DFT results

Within r²SCAN, GaSiBO5 (Cmcm) is found to have a magnetic moment of 0.00 μB/atom. the (0001) TlGeTe surface (R-3m) was studied in r²SCAN+rVV10, where its E_surf equals 0.14 J m⁻². Within GGA-PBEsol, the (22-43) surface of Zr3O (R-3m) is found to have a WF of 3.13 eV. ZrCoGe (P-62m) was studied in r²SCAN, where its modulus of elasticity in shear equals 88 GPa and its E equals 222 GPa. Ni4SbAs3 (P2_1/m) was studied in r²SCAN, where its bulk elastic modulus equals 140 GPa. Within HSE06, CaRu2O6 (P-31m) is found to have a calculated Eg^dir of 2.52 eV. Sn2Se2S (R-3m) was studied in rev-vdW-DF2, where its E_form equals -0.41 eV/atom. Within r²SCAN+rVV10, CuWNO6 (P-1) is found to have a maximum local moment m_max of 0.68 μ_B, a spontaneous magnetization of 0.00 T and a ferromagnetic stabilization energy relative to the lowest competing magnetic order of -13 meV per magnetic atom. Sr2FeAuS4 (C2/c) was studied in r²SCAN, where its volume per atom equals 24.7 Å^3/atom. Within r²SCAN with spin-orbit coupling, self-consistent, Ta2Mn3Co (R-3m) is found to have a MAE per unit volume K in r2SCAN with self-consistent spin-orbit coupling of 9.83 MJ/m³ and a MAE per magnetic atom (r2SCAN, self-consistent) of 1.263 meV. Within r²SCAN, Mg2Cr5C3 (P2_1/m) is found to have a volume per atom of 11.7 Å^3/atom. The (110) surface of LiZnP (F-43m) was studied in r²SCAN, where its ionisation energy equals 4.17 eV. WSi2B2 (Aea2) was studied in HSE06, where its calculated energy band gap equals 1.47 eV. InNb2O6 (C2/m) was studied in r²SCAN, where its E_form equals -2.51 eV/atom. Within r²SCAN+U, MgTiO2 (P6_3/mmc) is found to have an E_form of -2.78 eV/atom. InBS3 (P2_1/c) was studied in r²SCAN+rVV10, where its volume per atom equals 21.2 Å^3/atom. Within the learned potential PET-MAD, at its own relaxed structure and not DFT's, SrPtTe4 (P4/mcc) is found to have a V0 (MLIP-relaxed structure) of 34.90 Å^3/atom, a MLIP formation energy (MLIP-relaxed structures) of -0.750 eV/atom and a MLIP energy above competing phases (MLIP-relaxed structures) of 170 meV/atom. Within r²SCAN+rVV10, RhSbTeO6 (P2_1) is found to have a maximum local moment m_max of 0.18 μ_B, a spontaneous magnetization of 0.00 T, a magnitude of the spin polarization at the Fermi level of 0.00 % and a ferromagnetic stabilization energy relative to the lowest competing magnetic order of -4 meV per magnetic atom. Within r²SCAN, V3Se4 (P6_3/m) is found to have a bulk elastic modulus of 48 GPa. YTaF8 (Pm-3m) was studied in r²SCAN+rVV10, where its volume per atom equals 12.1 Å^3/atom. LiNiO2 (I4_1/a) was studied in HSE06, where its E_form equals -1.52 eV/atom. Experimentally, LiNiO2 (R-3m) has a formation enthalpy of -593.2 kJ/mol (powder, 298 K, high-temperature oxide melt drop solution calorimetry). Within r²SCAN+rVV10, the (113) CsRb2TlAt4 surface (Pmm2) (remark: perhaps lowered by a distortion) is found to have an E_surf of 0.20 J m⁻². Within r²SCAN+U, MgW3O8 (C2/m) is found to have a magnetic moment of 0.33 μB/atom. Within r²SCAN+rVV10, CoTiW2S6 (Cmcm) is found to have a maximum local moment m_max of 2.05 μ_B, a spontaneous magnetization of 0.00 T, a magnitude of the spin polarization at the Fermi level of 0.00 % and a ferromagnetic stabilization energy relative to the lowest competing magnetic order of -36.1 meV per magnetic atom.